First-principles data

compound	space group	method	remark	result	measured
CdAlSbSe	R3m	r2SCAN	-	lattice thermal conductivity along a at 300 K by the Boltzmann equation in r2SCAN 9.24 W/(m K); lattice thermal conductivity along b at 300 K by the Boltzmann equation in r2SCAN 9.24 W/(m K); lattice thermal conductivity along c at 300 K by the Boltzmann equation in r2SCAN 7.64 W/(m K); free path beyond which half of the heat is carried at 300 K by the Boltzmann equation in r2SCAN 75.7 nm; mean lattice thermal conductivity with one isotope of each element at 300 K by the Boltzmann equation in r2SCAN 8.89 W/(m K); share of the heat-carrying phonons' scattering that is by four-phonon collisions at 300 K by the Boltzmann equation in r2SCAN 18.0 %	-
monoclinic Y2S3	C2/m, monoclinic	r2SCAN	-	lattice thermal conductivity along a at 300 K by the Boltzmann equation in r2SCAN 2.73 W/(m K); lattice thermal conductivity along b at 300 K by the Boltzmann equation in r2SCAN 5.33 W/(m K); lattice thermal conductivity along c at 300 K by the Boltzmann equation in r2SCAN 1.68 W/(m K); free path beyond which half of the heat is carried at 300 K by the Boltzmann equation in r2SCAN 20.9 nm; mean lattice thermal conductivity with one isotope of each element at 300 K by the Boltzmann equation in r2SCAN 3.14 W/(m K); share of the heat-carrying phonons' scattering that is by four-phonon collisions at 300 K by the Boltzmann equation in r2SCAN 6.1 %	-
LaLuO3	Pnma	r2SCAN	-	lattice thermal conductivity along a at 300 K by the Boltzmann equation in r2SCAN 2.93 W/(m K); lattice thermal conductivity along b at 300 K by the Boltzmann equation in r2SCAN 2.86 W/(m K); lattice thermal conductivity along c at 300 K by the Boltzmann equation in r2SCAN 2.79 W/(m K); free path beyond which half of the heat is carried at 300 K by the Boltzmann equation in r2SCAN 43.1 nm; mean lattice thermal conductivity with one isotope of each element at 300 K by the Boltzmann equation in r2SCAN 2.86 W/(m K); share of the heat-carrying phonons' scattering that is by four-phonon collisions at 300 K by the Boltzmann equation in r2SCAN 17.4 %	-
orthorhombic Zr3WN6	Cmc21, orthorhombic	r2SCAN	-	lattice thermal conductivity along a at 300 K by the Boltzmann equation in r2SCAN 7.06 W/(m K); lattice thermal conductivity along b at 300 K by the Boltzmann equation in r2SCAN 4.63 W/(m K); lattice thermal conductivity along c at 300 K by the Boltzmann equation in r2SCAN 7.74 W/(m K); free path beyond which half of the heat is carried at 300 K by the Boltzmann equation in r2SCAN 45.2 nm; mean lattice thermal conductivity with one isotope of each element at 300 K by the Boltzmann equation in r2SCAN 6.52 W/(m K); share of the heat-carrying phonons' scattering that is by four-phonon collisions at 300 K by the Boltzmann equation in r2SCAN 2.9 %	-
rhombohedral Ce6PaO12	R-3, rhombohedral	r2SCAN	without scattering by electrons or spins; metallic, and in good metals electrons carry most of the heat; the lattice part leaves out scattering by electrons, so may be too high	lattice thermal conductivity along a at 300 K by the Boltzmann equation in r2SCAN 4.70 W/(m K); lattice thermal conductivity along b at 300 K by the Boltzmann equation in r2SCAN 4.70 W/(m K); lattice thermal conductivity along c at 300 K by the Boltzmann equation in r2SCAN 5.46 W/(m K); mean lattice thermal conductivity with one isotope of each element at 300 K by the Boltzmann equation in r2SCAN 4.96 W/(m K); lattice thermal conductivity in its best direction at 300 K by the Boltzmann equation in r2SCAN 5.46 W/(m K)	-
hexagonal KBaSb	P-62m, hexagonal	r²SCAN+rVV10	-	lattice thermal conductivity along a at 300 K by the Boltzmann equation in r2SCAN 0.80 W/(m K); lattice thermal conductivity along b at 300 K by the Boltzmann equation in r2SCAN 0.80 W/(m K); lattice thermal conductivity along c at 300 K by the Boltzmann equation in r2SCAN 0.95 W/(m K); free path beyond which half of the heat is carried at 300 K by the Boltzmann equation in r2SCAN 10.8 nm; mean lattice thermal conductivity with one isotope of each element at 300 K by the Boltzmann equation in r2SCAN 0.86 W/(m K); share of the heat-carrying phonons' scattering that is by four-phonon collisions at 300 K by the Boltzmann equation in r2SCAN 18.2 %	-
rhombohedral HgCd4S5	R3m, rhombohedral	r²SCAN+rVV10	-	lattice thermal conductivity along a at 300 K by the Boltzmann equation in r2SCAN 2.30 W/(m K); lattice thermal conductivity along b at 300 K by the Boltzmann equation in r2SCAN 2.30 W/(m K); lattice thermal conductivity along c at 300 K by the Boltzmann equation in r2SCAN 0.73 W/(m K); free path beyond which half of the heat is carried at 300 K by the Boltzmann equation in r2SCAN 10.7 nm; mean lattice thermal conductivity with one isotope of each element at 300 K by the Boltzmann equation in r2SCAN 1.82 W/(m K); share of the heat-carrying phonons' scattering that is by four-phonon collisions at 300 K by the Boltzmann equation in r2SCAN 34.1 %	-
monoclinic Gd5Ru2O12	C2/m, monoclinic	r2SCAN	without scattering by spins	lattice thermal conductivity along a at 300 K by the Boltzmann equation in r2SCAN 8.92 W/(m K); lattice thermal conductivity along b at 300 K by the Boltzmann equation in r2SCAN 11.47 W/(m K); lattice thermal conductivity along c at 300 K by the Boltzmann equation in r2SCAN 8.09 W/(m K); mean lattice thermal conductivity with one isotope of each element at 300 K by the Boltzmann equation in r2SCAN 9.67 W/(m K); lattice thermal conductivity in its best direction at 300 K by the Boltzmann equation in r2SCAN 11.47 W/(m K)	-
CdZnTeSe	R3m	r²SCAN+rVV10	-	lattice thermal conductivity along a at 300 K by the Boltzmann equation in r2SCAN 6.97 W/(m K); lattice thermal conductivity along b at 300 K by the Boltzmann equation in r2SCAN 6.97 W/(m K); lattice thermal conductivity along c at 300 K by the Boltzmann equation in r2SCAN 6.23 W/(m K); free path beyond which half of the heat is carried at 300 K by the Boltzmann equation in r2SCAN 101.2 nm; mean lattice thermal conductivity with one isotope of each element at 300 K by the Boltzmann equation in r2SCAN 6.87 W/(m K); share of the heat-carrying phonons' scattering that is by four-phonon collisions at 300 K by the Boltzmann equation in r2SCAN 21.2 %	-
rhombohedral HoAl3(BO3)4	R32, rhombohedral	r2SCAN	-	lattice thermal conductivity along a at 300 K by the Boltzmann equation in r2SCAN 9.72 W/(m K); lattice thermal conductivity along b at 300 K by the Boltzmann equation in r2SCAN 9.72 W/(m K); lattice thermal conductivity along c at 300 K by the Boltzmann equation in r2SCAN 10.19 W/(m K); free path beyond which half of the heat is carried at 300 K by the Boltzmann equation in r2SCAN 20.7 nm; mean lattice thermal conductivity with one isotope of each element at 300 K by the Boltzmann equation in r2SCAN 9.93 W/(m K); share of the heat-carrying phonons' scattering that is by four-phonon collisions at 300 K by the Boltzmann equation in r2SCAN 6.0 %	-
clinopyroxene CaMgGe2O6	-	r2SCAN	-	lattice thermal conductivity along a at 300 K by the Boltzmann equation in r2SCAN 5.34 W/(m K); lattice thermal conductivity along b at 300 K by the Boltzmann equation in r2SCAN 4.43 W/(m K); lattice thermal conductivity along c at 300 K by the Boltzmann equation in r2SCAN 7.20 W/(m K); free path beyond which half of the heat is carried at 300 K by the Boltzmann equation in r2SCAN 26.9 nm; mean lattice thermal conductivity with one isotope of each element at 300 K by the Boltzmann equation in r2SCAN 5.80 W/(m K); share of the heat-carrying phonons' scattering that is by four-phonon collisions at 300 K by the Boltzmann equation in r2SCAN 6.2 %	-
Cu2HgSnSeS3	Cm	r2SCAN	without scattering by electrons	lattice thermal conductivity along a at 300 K by the Boltzmann equation in r2SCAN 2.01 W/(m K); lattice thermal conductivity along b at 300 K by the Boltzmann equation in r2SCAN 2.05 W/(m K); lattice thermal conductivity along c at 300 K by the Boltzmann equation in r2SCAN 1.61 W/(m K); mean lattice thermal conductivity with one isotope of each element at 300 K by the Boltzmann equation in r2SCAN 1.85 W/(m K); lattice thermal conductivity in its best direction at 300 K by the Boltzmann equation in r2SCAN 2.05 W/(m K)	-
monoclinic Y4TeS5	C2/m, monoclinic	r2SCAN	-	lattice thermal conductivity along a at 300 K by the Boltzmann equation in r2SCAN 3.36 W/(m K); lattice thermal conductivity along b at 300 K by the Boltzmann equation in r2SCAN 6.11 W/(m K); lattice thermal conductivity along c at 300 K by the Boltzmann equation in r2SCAN 2.38 W/(m K); free path beyond which half of the heat is carried at 300 K by the Boltzmann equation in r2SCAN 26.2 nm; mean lattice thermal conductivity with one isotope of each element at 300 K by the Boltzmann equation in r2SCAN 3.82 W/(m K); share of the heat-carrying phonons' scattering that is by four-phonon collisions at 300 K by the Boltzmann equation in r2SCAN 6.0 %	-
Cu2SiTe2Se	Cmc21	r2SCAN	-	lattice thermal conductivity along a at 300 K by the Boltzmann equation in r2SCAN 4.92 W/(m K); lattice thermal conductivity along b at 300 K by the Boltzmann equation in r2SCAN 4.84 W/(m K); lattice thermal conductivity along c at 300 K by the Boltzmann equation in r2SCAN 5.14 W/(m K); free path beyond which half of the heat is carried at 300 K by the Boltzmann equation in r2SCAN 120.2 nm; mean lattice thermal conductivity with one isotope of each element at 300 K by the Boltzmann equation in r2SCAN 5.05 W/(m K); share of the heat-carrying phonons' scattering that is by four-phonon collisions in r2SCAN at 300 K 13.1 %	-
diamond (C)	-	r2SCAN	-	lattice thermal conductivity along a at 300 K by the Boltzmann equation in r2SCAN 2320.69 W/(m K); lattice thermal conductivity along b at 300 K by the Boltzmann equation in r2SCAN 2320.69 W/(m K); lattice thermal conductivity along c at 300 K by the Boltzmann equation in r2SCAN 2320.69 W/(m K); free path beyond which half of the heat is carried at 300 K by the Boltzmann equation in r2SCAN 631.6 nm; mean lattice thermal conductivity with one isotope of each element at 300 K by the Boltzmann equation in r2SCAN 3327.66 W/(m K); share of the heat-carrying phonons' scattering that is by four-phonon collisions at 300 K by the Boltzmann equation in r2SCAN 1.0 %	thermal conductivity = 2000 W/(m K) (diamond), thermal conductivity = 2000 W/(m K) (diamond, type I)
orthorhombic Sn2Se3	Pnma, orthorhombic	r²SCAN+rVV10	-	lattice thermal conductivity along a at 300 K by the Boltzmann equation in r2SCAN 0.66 W/(m K); lattice thermal conductivity along b at 300 K by the Boltzmann equation in r2SCAN 2.93 W/(m K); lattice thermal conductivity along c at 300 K by the Boltzmann equation in r2SCAN 0.52 W/(m K); free path beyond which half of the heat is carried at 300 K by the Boltzmann equation in r2SCAN 10.4 nm; mean lattice thermal conductivity with one isotope of each element at 300 K by the Boltzmann equation in r2SCAN 1.39 W/(m K); share of the heat-carrying phonons' scattering that is by four-phonon collisions at 300 K by the Boltzmann equation in r2SCAN 13.3 %	-
tetragonal YVO4	I41/amd, tetragonal	r2SCAN	-	lattice thermal conductivity along a at 300 K by the Boltzmann equation in r2SCAN 8.04 W/(m K); lattice thermal conductivity along b at 300 K by the Boltzmann equation in r2SCAN 8.04 W/(m K); lattice thermal conductivity along c at 300 K by the Boltzmann equation in r2SCAN 11.30 W/(m K); free path beyond which half of the heat is carried at 300 K by the Boltzmann equation in r2SCAN 24.1 nm; mean lattice thermal conductivity with one isotope of each element at 300 K by the Boltzmann equation in r2SCAN 9.14 W/(m K); share of the heat-carrying phonons' scattering that is by four-phonon collisions at 300 K by the Boltzmann equation in r2SCAN 8.8 %	thermal conductivity = 8.9 W/(m K) (in the basal plane, 295 K, quasi-one-dimensional flash method), thermal conductivity = 12.1 W/(m K) (along c, 295 K, quasi-one-dimensional flash method)
orthorhombic SrCuScS3	Cmcm, orthorhombic	r2SCAN	-	lattice thermal conductivity along a at 300 K by the Boltzmann equation in r2SCAN 4.04 W/(m K); lattice thermal conductivity along b at 300 K by the Boltzmann equation in r2SCAN 1.96 W/(m K); lattice thermal conductivity along c at 300 K by the Boltzmann equation in r2SCAN 2.15 W/(m K); free path beyond which half of the heat is carried at 300 K by the Boltzmann equation in r2SCAN 13.1 nm; mean lattice thermal conductivity with one isotope of each element at 300 K by the Boltzmann equation in r2SCAN 2.73 W/(m K); share of the heat-carrying phonons' scattering that is by four-phonon collisions at 300 K by the Boltzmann equation in r2SCAN 12.6 %	-
rhombohedral LiGe3SbTe5	R3m, rhombohedral	r²SCAN+rVV10	-	lattice thermal conductivity along a at 300 K by the Boltzmann equation in r2SCAN 1.26 W/(m K); lattice thermal conductivity along b at 300 K by the Boltzmann equation in r2SCAN 1.26 W/(m K); lattice thermal conductivity along c at 300 K by the Boltzmann equation in r2SCAN 0.48 W/(m K); free path beyond which half of the heat is carried at 300 K by the Boltzmann equation in r2SCAN 6.7 nm; mean lattice thermal conductivity with one isotope of each element at 300 K by the Boltzmann equation in r2SCAN 1.00 W/(m K); share of the heat-carrying phonons' scattering that is by four-phonon collisions at 300 K by the Boltzmann equation in r2SCAN 14.2 %	-
alumotantite (AlTaO4)	-	r2SCAN	-	lattice thermal conductivity along a at 300 K by the Boltzmann equation in r2SCAN 13.99 W/(m K); lattice thermal conductivity along b at 300 K by the Boltzmann equation in r2SCAN 6.96 W/(m K); lattice thermal conductivity along c at 300 K by the Boltzmann equation in r2SCAN 12.56 W/(m K); free path beyond which half of the heat is carried at 300 K by the Boltzmann equation in r2SCAN 47.4 nm; mean lattice thermal conductivity with one isotope of each element at 300 K by the Boltzmann equation in r2SCAN 11.22 W/(m K); share of the heat-carrying phonons' scattering that is by four-phonon collisions at 300 K by the Boltzmann equation in r2SCAN 4.8 %	AlTaO4 (C2/m): thermal conductivity = 3.9 W/(m K) (polycrystal, 94.5% dense, 298 K, laser flash with DSC heat capacity)
Cu2MnSiS4	Pmn21	r2SCAN	without scattering by spins	lattice thermal conductivity along a at 300 K by the Boltzmann equation in r2SCAN 4.58 W/(m K); lattice thermal conductivity along b at 300 K by the Boltzmann equation in r2SCAN 4.03 W/(m K); lattice thermal conductivity along c at 300 K by the Boltzmann equation in r2SCAN 5.02 W/(m K); mean lattice thermal conductivity with one isotope of each element at 300 K by the Boltzmann equation in r2SCAN 4.56 W/(m K); lattice thermal conductivity in its best direction at 300 K by the Boltzmann equation in r2SCAN 5.02 W/(m K)	-
tetragonal Ba2ZnN2	I4/mmm, tetragonal	r2SCAN	-	lattice thermal conductivity along a at 300 K by the Boltzmann equation in r2SCAN 2.62 W/(m K); lattice thermal conductivity along b at 300 K by the Boltzmann equation in r2SCAN 2.62 W/(m K); lattice thermal conductivity along c at 300 K by the Boltzmann equation in r2SCAN 3.24 W/(m K); free path beyond which half of the heat is carried at 300 K by the Boltzmann equation in r2SCAN 7.9 nm; mean lattice thermal conductivity with one isotope of each element at 300 K by the Boltzmann equation in r2SCAN 2.85 W/(m K); share of the heat-carrying phonons' scattering that is by four-phonon collisions at 300 K by the Boltzmann equation in r2SCAN 15.0 %	-
monoclinic Ga4SnSe7	Pc, monoclinic	r²SCAN+rVV10	-	lattice thermal conductivity along a at 300 K by the Boltzmann equation in r2SCAN 0.88 W/(m K); lattice thermal conductivity along b at 300 K by the Boltzmann equation in r2SCAN 0.58 W/(m K); lattice thermal conductivity along c at 300 K by the Boltzmann equation in r2SCAN 0.70 W/(m K); free path beyond which half of the heat is carried at 300 K by the Boltzmann equation in r2SCAN 28.7 nm; mean lattice thermal conductivity with one isotope of each element at 300 K by the Boltzmann equation in r2SCAN 0.72 W/(m K); share of the heat-carrying phonons' scattering that is by four-phonon collisions at 300 K by the Boltzmann equation in r2SCAN 19.5 %	-
zircon ErVO4	-	r2SCAN	-	lattice thermal conductivity along a at 300 K by the Boltzmann equation in r2SCAN 7.27 W/(m K); lattice thermal conductivity along b at 300 K by the Boltzmann equation in r2SCAN 7.27 W/(m K); lattice thermal conductivity along c at 300 K by the Boltzmann equation in r2SCAN 8.98 W/(m K); free path beyond which half of the heat is carried at 300 K by the Boltzmann equation in r2SCAN 33.1 nm; mean lattice thermal conductivity with one isotope of each element at 300 K by the Boltzmann equation in r2SCAN 7.86 W/(m K); share of the heat-carrying phonons' scattering that is by four-phonon collisions at 300 K by the Boltzmann equation in r2SCAN 6.0 %	-
orthorhombic CaPtO3	Cmcm, orthorhombic	r2SCAN	-	lattice thermal conductivity along a at 300 K by the Boltzmann equation in r2SCAN 46.63 W/(m K); lattice thermal conductivity along b at 300 K by the Boltzmann equation in r2SCAN 12.19 W/(m K); lattice thermal conductivity along c at 300 K by the Boltzmann equation in r2SCAN 22.04 W/(m K); free path beyond which half of the heat is carried at 300 K by the Boltzmann equation in r2SCAN 48.5 nm; mean lattice thermal conductivity with one isotope of each element at 300 K by the Boltzmann equation in r2SCAN 27.35 W/(m K); share of the heat-carrying phonons' scattering that is by four-phonon collisions at 300 K by the Boltzmann equation in r2SCAN 4.6 %	-
monoclinic Ag2Ga2Te3Se	C2, monoclinic	r²SCAN+rVV10	-	lattice thermal conductivity along a at 300 K by the Boltzmann equation in r2SCAN 1.04 W/(m K); lattice thermal conductivity along b at 300 K by the Boltzmann equation in r2SCAN 1.09 W/(m K); lattice thermal conductivity along c at 300 K by the Boltzmann equation in r2SCAN 1.09 W/(m K); free path beyond which half of the heat is carried at 300 K by the Boltzmann equation in r2SCAN 21.5 nm; mean lattice thermal conductivity with one isotope of each element at 300 K by the Boltzmann equation in r2SCAN 1.06 W/(m K); share of the heat-carrying phonons' scattering that is by four-phonon collisions at 300 K by the Boltzmann equation in r2SCAN 25.2 %	-
rhombohedral Gd6TeO12	R-3, rhombohedral	r2SCAN	without scattering by spins	lattice thermal conductivity along a at 300 K by the Boltzmann equation in r2SCAN 4.93 W/(m K); lattice thermal conductivity along b at 300 K by the Boltzmann equation in r2SCAN 4.93 W/(m K); lattice thermal conductivity along c at 300 K by the Boltzmann equation in r2SCAN 6.17 W/(m K); mean lattice thermal conductivity with one isotope of each element at 300 K by the Boltzmann equation in r2SCAN 5.37 W/(m K); lattice thermal conductivity in its best direction at 300 K by the Boltzmann equation in r2SCAN 6.17 W/(m K)	-
cubic CaCd3Se4	P-43m, cubic	r²SCAN+rVV10	-	lattice thermal conductivity along a at 300 K by the Boltzmann equation in r2SCAN 2.23 W/(m K); lattice thermal conductivity along b at 300 K by the Boltzmann equation in r2SCAN 2.23 W/(m K); lattice thermal conductivity along c at 300 K by the Boltzmann equation in r2SCAN 2.23 W/(m K); free path beyond which half of the heat is carried at 300 K by the Boltzmann equation in r2SCAN 26.7 nm; mean lattice thermal conductivity with one isotope of each element at 300 K by the Boltzmann equation in r2SCAN 2.24 W/(m K); share of the heat-carrying phonons' scattering that is by four-phonon collisions at 300 K by the Boltzmann equation in r2SCAN 27.0 %	-
rhombohedral Li2HfWO6	R3, rhombohedral	r2SCAN	-	lattice thermal conductivity along a at 300 K by the Boltzmann equation in r2SCAN 4.53 W/(m K); lattice thermal conductivity along b at 300 K by the Boltzmann equation in r2SCAN 4.53 W/(m K); lattice thermal conductivity along c at 300 K by the Boltzmann equation in r2SCAN 5.80 W/(m K); free path beyond which half of the heat is carried at 300 K by the Boltzmann equation in r2SCAN 18.6 nm; mean lattice thermal conductivity with one isotope of each element at 300 K by the Boltzmann equation in r2SCAN 4.98 W/(m K); share of the heat-carrying phonons' scattering that is by four-phonon collisions at 300 K by the Boltzmann equation in r2SCAN 7.6 %	-
Cd3Ti2O7	Cmc21	r2SCAN	-	lattice thermal conductivity along a at 300 K by the Boltzmann equation in r2SCAN 2.49 W/(m K); lattice thermal conductivity along b at 300 K by the Boltzmann equation in r2SCAN 2.63 W/(m K); lattice thermal conductivity along c at 300 K by the Boltzmann equation in r2SCAN 2.57 W/(m K); free path beyond which half of the heat is carried at 300 K by the Boltzmann equation in r2SCAN 28.8 nm; mean lattice thermal conductivity with one isotope of each element at 300 K by the Boltzmann equation in r2SCAN 2.57 W/(m K); share of the heat-carrying phonons' scattering that is by four-phonon collisions at 300 K by the Boltzmann equation in r2SCAN 11.7 %	-
Bi4CdO9	P2/c	r2SCAN	-	lattice thermal conductivity along a at 300 K by the Boltzmann equation in r2SCAN 1.28 W/(m K); lattice thermal conductivity along b at 300 K by the Boltzmann equation in r2SCAN 1.22 W/(m K); lattice thermal conductivity along c at 300 K by the Boltzmann equation in r2SCAN 1.46 W/(m K); free path beyond which half of the heat is carried at 300 K by the Boltzmann equation in r2SCAN 13.3 nm; mean lattice thermal conductivity with one isotope of each element at 300 K by the Boltzmann equation in r2SCAN 1.31 W/(m K); share of the heat-carrying phonons' scattering that is by four-phonon collisions at 300 K by the Boltzmann equation in r2SCAN 13.1 %	-
orthorhombic RbCu2TaSe4	Ama2, orthorhombic	r2SCAN	-	lattice thermal conductivity along a at 300 K by the Boltzmann equation in r2SCAN 0.40 W/(m K); lattice thermal conductivity along b at 300 K by the Boltzmann equation in r2SCAN 0.22 W/(m K); lattice thermal conductivity along c at 300 K by the Boltzmann equation in r2SCAN 0.77 W/(m K); free path beyond which half of the heat is carried at 300 K by the Boltzmann equation in r2SCAN 10.0 nm; mean lattice thermal conductivity with one isotope of each element at 300 K by the Boltzmann equation in r2SCAN 0.47 W/(m K); share of the heat-carrying phonons' scattering that is by four-phonon collisions at 300 K by the Boltzmann equation in r2SCAN 24.1 %	-